Calculated properties

crystal  space group  system  functional  remark  net spin moment [Bohr magnetons per atom]  lab value
AlB2-type CrB2  -  +1% [0001] uniaxial strain, lateral dimensions fixed  rVV10  -  0.00  -
HfZr3Co4Pt4In4  P-43m, No. 215  up-up-down-down magnetic structure  HISS  -  0.00  -
SrMnSeO6  P312  on the lattice of SrMnSO6  PBEsol+SOC  -  0.33  -
L12 Fe3Ga  -  -  r2SCAN  -  1.82  -
cubic perovskite TlNiF3  -  under biaxial strain of -2% in the (110) plane  HSE06  -  0.00  unstrained TlNiF3 (6H, P63/mmc): saturation moment per atom = 0.084 μB (77 K)
FeIr3  Pm-3m  -  PBEsol  -  0.00  -
PdFeO2  R-3m, No. 166  -  AM05  doubtful: the result may owe much to the strain of another method's geometry  0.31  -
Fe4PdAl5  P4/mmm, No. 123  -  PBEsol  -  0.20  -
FePt  R-3m  -  rMS-RPBEl  -  1.64  FePt (P4/mmm): saturation moment per atom = 1.7 μB (magnetization)
RuZrVN2  R3m, No. 160  -  LDA  -  0.23  -
Mn3Cu5  P2/m, No. 10  fixed Mn3Pd5 cell  PBEsol  -  0.00  -
Tl2VSiO5  P4/nmm, No. 129  -  r2SCAN  -  0.11  -